Simulation summary

compound & space group & case & theory & remark & net magnetic moment μ [μB per atom] & experimental value \\
\hline
CuSb$_2$U & P4/nmm, No. 129 & - & DFT-r2SCAN & - & 0.63 & - \\
α-Fe$_2$O$_3$ & R$\bar{3}$c, No. 167 & (11$\bar{2}$0) surface, 4.7 Å film & DFT-HSE06 & - & 1.60 & - \\
CuMnBiSe3 & P21/m & (010) surface, 5.9 Å film & HISS & not the ground state & 0.61 & - \\
XA-type CoFe$_2$Si & - & - & DFT-PBEsol & - & 1.22 & saturation moment per atom = 1.248 μB (inverse Heusler Xa (Hg2CuTi type)) \\
CoHfRhSc & F$\bar{4}$3m, No. 216 & (110) surface, 6.7 Å film & DFT-r2SCAN & - & 0.16 & - \\
Ba$_2$LaO$_4$RuS$_2$ & I4/mmm, No. 139 & - & r²SCAN+D3(BJ)-ATM & not the ground state & 0.30 & - \\
TaMnFe2Co4As4 & Pm & - & DFT-r2SCAN & - & 0.99 & - \\
AgSrTe$_3$V & P2$_1$/m, No. 11 & - & r²SCAN+rVV10 & - & 0.34 & - \\
BaO$_6$Ru$_2$Sr & Imm2, No. 44 & - & DFT-HSE06 & - & 0.40 & - \\
Co$_3$Ga & - & thin (100)-oriented layer, about 7 Å thick & WC & - & 1.03 & - \\
TiVS3 & P21/m & (100) surface, 11.4 Å film & DFT-r2SCAN & doubtful & 0.21 & - \\
CoPd & - & thin (10$\bar{1}$0)-oriented layer, about 9 Å thick ({211} on the underlying cubic axes), with Pt for the outermost Pd & DFT-r2SCAN & - & 1.14 & - \\
Rh3Co7 & Amm2 & (110) surface, 5.8 Å film & DFT-PBEsol & - & 1.50 & - \\
MgCdCoAs2O8 & P1 & - & DFT-PBEsol & - & 0.23 & - \\
O$_7$Ti$_2$V$_2$ & C2/m, No. 12 & (010) surface, 12.8 Å film & DFT-PBEsol & - & 0.36 & - \\
Mn$_5$Nb$_4$Zr & P4/mmm, No. 123 & (101) surface, 11.9 Å film & HSE12s & - & 0.57 & - \\
FeBi2SnO6 & P21/c & - & r²SCAN+rVV10 & - & 0.40 & - \\
CoS2O6F2 & P-3 & sheet, 1 layer & r²SCAN+rVV10 & - & 0.27 & - \\
Mo$_2$Se$_5$TeV & Cm, No. 8 & - & DFT (LDA) & - & 0.06 & - \\
CuCo2As2O8 & P-1 & (001) surface, 12.4 Å film & DFT-r2SCAN & - & 0.54 & - \\
KO$_6$Ru$_2$Sc & Imm2, No. 44 & (100) surface, 11.3 Å film & DFT-r2SCAN & - & 0.40 & - \\
Y$_6$MnAs$_2$ & No. 189 & (10-10)-oriented surface, film thickness 6.7 Å & DFT-r2SCAN & - & 0.23 & - \\
Cd2MnNbO6 & C2 & - & r²SCANh & not the ground state & 0.40 & - \\
CrHf$_2$N$_3$ & I4/mmm, No. 139 & - & r²SCAN+rVV10 & - & 0.48 & - \\
WCr2 & - & (001) film, about 13 Å thick & DFT-r2SCAN & doubtful & 0.50 & - \\
RuZn2Si & - & (10-10) film, about 10 Å thick (on the ordered crystal's own axes), with Fe for the outermost Ru & DFT-HSE06 & - & 0.22 & - \\
Pd$_2$V & Immm, No. 71 & (100) surface, 4.0 Å film & PBEsol+SOC & - & 0.26 & - \\
Fe$_5$NiPdPt$_3$ & P4mm, No. 99 & (110) surface, 5.6 Å film & DFT-PBEsol & - & 1.72 & - \\
Co$_2$ScTi & P4/mmm, No. 123 & - & DFT-r2SCAN & doubtful & 0.28 & - \\
Rh5CoAl4 & P4/mmm & (110) surface, 6.3 Å film & vdW-DF & - & 0.30 & - \\
CeGaO3 & Pnma & (001) surface, 5.4 Å film & DFT-PBEsol & - & 0.18 & - \\
Mn$_4$Se$_8$TiZr & P$\bar{1}$, No. 2 & - & DFT-r2SCAN & - & 1.43 & - \\